Calculated properties

crystal & space group & measured & method & remark & result \\
\hline
monoclinic ZrSe$_{3}$ (zirconium triselenide) & P2$_{1}$/m & a = 5.411, b = 3.749, c = 9.44 Å (on the paper's own axes) & OFR2 & - & length of lattice vector a 5.404 Å; unit cell dimension b 3.747 Å; lattice parameter c 9.586 Å; β 95.67 ° \\
chalcopyrite cadmium silicon diphosphide & - & - & r2SCAN+rVV10 & without LO-TO splitting & top zone-centre optical mode 483 cm-1 \\